DFT results

- AlAs, (001) in-plane biaxial strain of +0.5%: PBE volumetric mass density 3.575 g/cm3, mean NN distance 2.487 Å, shortest As–neighbor distance in the first coordination shell 2.487 Å, longest As–X distance (X = first-shell neighbor) 2.487 Å, ε_zz (z normal to the (001) plane) -0.475 %; vs observed: unstrained AlAs (F-43m): density = 3.7 g/cm³
- Sc4Al3N7 (R-3m, no. 166), (0001) in-plane biaxial strain of +1%: r2SCAN harmonic average of the effective mass of holes over crystal directions 0.450 m₀, strain energy per atom 3.309 meV per atom, mean in-plane stress σ_∥ (positive = tensile) 5.501 GPa
- ordered Cd0.5Zn0.5S (P-4m2, no. 115), under uniaxial strain of -4.5% in the [100] direction, other dimensions fixed: MACE-MPA-0 (machine-learned potential) (remark: without LO-TO splitting) maximum zone-center phonon frequency (no LO-TO splitting) 312 1/cm
- NaSr2SiBr (P4mm): r2SCAN V/N 43.5 Å3/atom
- PtCuAl4 (P4/mmm, no. 123), at a pressure of 2.5 GPa: PET-OMat-S (machine-learned potential) V/N 16.7 Å3/atom
- SnSi2Ge3 (Cc, no. 9): PBEsol V/N 23.6 Å3/atom
- Co2TlSe2 (I4/mmm, no. 139): PBEsol net magnetization 0.33 μ_B/atom
- ordered Ta0.75Nb0.25NO (Cm, no. 8), (001) in-plane biaxial strain of +2%: MACE-MPA-0 (machine-learned potential) V/N 14.3 Å3/atom
- SnBiInTe4, nanosheet: MACE-MPA-0 (machine-learned potential) ΔE_f -0.28 eV/atom
- ordered MgI0.25Br1.75 (Cm, no. 8): PET-OMAD-S (machine-learned potential) ΔE_f -1.52 eV/atom
- LuRh2InBi (I4mm, no. 107): r2SCAN average DOS within approximately ±0.2 eV of the Fermi level 0.397 states/eV per atom
- Fe4Ta2O9 (P-3c1, no. 165): r2SCAN net magnetization 1.07 μ_B/atom
- Li3Te4VO12 (P1, no. 1): HSE06 calculated minimum vertical band gap 3.045 eV
- K4LiAlF8 (C2/m, no. 12): PET-MAD-S 1.6 (machine-learned potential) lowest optical-branch frequency at the BZ center (negative for an imaginary mode) 62.28 1/cm
- PbGe4Se3Te2 (R3m, no. 160): LDA (remark: doubtful: it includes the strain energy of another functional's geometry) ΔE_f -0.21 eV/atom
- alpha-Cr: r2SCAN (remark: doubtful) V/N 11.2 Å3/atom; vs observed: volume = 11.99 Å³/atom (diffraction)
- MgZn7S8 (P3m1), +2% biaxial strain in the (0001) plane: PBE calculated minimum vertical band gap 2.038 eV
- ordered Si0.1Ge0.9 (Imm2, no. 44): PBEsol unit cell dimension a 4.010 Å, unit-cell edge length b 20.01 Å, unit cell dimension c 5.649 Å, volumetric mass density 4.997 g/cm3, mean NN distance 2.439 Å, shortest Si–neighbor distance in the first coordination shell 2.409 Å
- ordered CdSe0.5Te0.5 (R3m, no. 160): GLLB-SC calculated minimum vertical band gap 0.824 eV
- HfGeTi2O8 (Pmm2, no. 25): r²SCAN+rVV10 V/N 10.9 Å3/atom
- α-cristobalite SiO2: HSE06@PBE calculated band-gap energy 7.41 eV; vs observed: SiO2 (phase not stated): band gap = 9.0 eV (300 K)
- MoGeSi (Cmcm, no. 63): PBE (remark: doubtful) average DOS within approximately ±0.2 eV of the Fermi level 0.139 states/eV per atom
- ordered Ge0.5Si0.5OS (C2, no. 5), shear strain of +0.75% between the [010] and [100] directions: revPBE+D3(BJ) calculated band-gap energy 2.35 eV
- InGaAlAs3 (Cm, no. 8): PBEsol average electron effective mass 0.04 m₀
- LiScF4 (R-3m, no. 166), shear strain of +1.5% between the [0001] and [1-100] directions: HSEsol calculated band-gap energy 8.28 eV
- tetragonal BaTiO3 (P4mm): PBEsol lowest optical-branch frequency at the BZ center (negative for an imaginary mode) -117.0 1/cm
- ordered Ga0.8In0.2N (Immm, no. 71): PBEsol volumetric mass density 7.630 g/cm3, mean NN distance 2.099 Å, unit cell dimension a 3.039 Å, unit-cell edge length b 4.344 Å, unit cell dimension c 15.29 Å, ⟨d_NN⟩ (Ga site, 6-fold coordination) 2.143 Å
- ordered Ta0.2Nb0.8N (Cm, no. 8), (001) in-plane biaxial strain of -3%: PBEsol average DOS within approximately ±0.2 eV of the Fermi level 0.107 states/eV per atom, strain energy per atom 47.07 meV per atom, mean in-plane stress σ_∥ (positive = tensile) -24.81 GPa
- Ru3IrO8 (P2/m, no. 10), shear strain of +3% between the [100] and [001] directions: PBE average DOS within approximately ±0.4 eV of the Fermi level 0.607 states/eV per atom, strain energy per atom 6.422 meV per atom, τ 6.402 GPa
- TiCoIr (Imma, no. 74): SevenNet-l3i5 (machine-learned potential) lowest optical-branch frequency at the BZ center (negative for an imaginary mode) -77.54 1/cm
- NaLiCu2O4 (P-1), +1.5% biaxial strain in the (010) plane, other dimensions held: PBE mean NN distance 1.959 Å, shortest Li–neighbor distance in the first coordination shell 2.161 Å, longest Li–X distance (X = first-shell neighbor) 2.456 Å
- calcite-type ZnCO3, (0001) in-plane biaxial strain of +1.5%: PBEsol unit cell dimension a 4.735 Å, unit cell dimension c 14.65 Å, volumetric mass density 4.391 g/cm3, mean NN distance 1.461 Å, shortest Zn–neighbor distance in the first coordination shell 2.123 Å, longest Zn–X distance (X = first-shell neighbor) 2.123 Å; vs observed: unstrained ZnCO3 (hexagonal, R-3c): density = 4.4 g/cm³ (293 K); unstrained ZnCO3 (smithsonite, R-3c): a = 4.66, c = 15.02 Å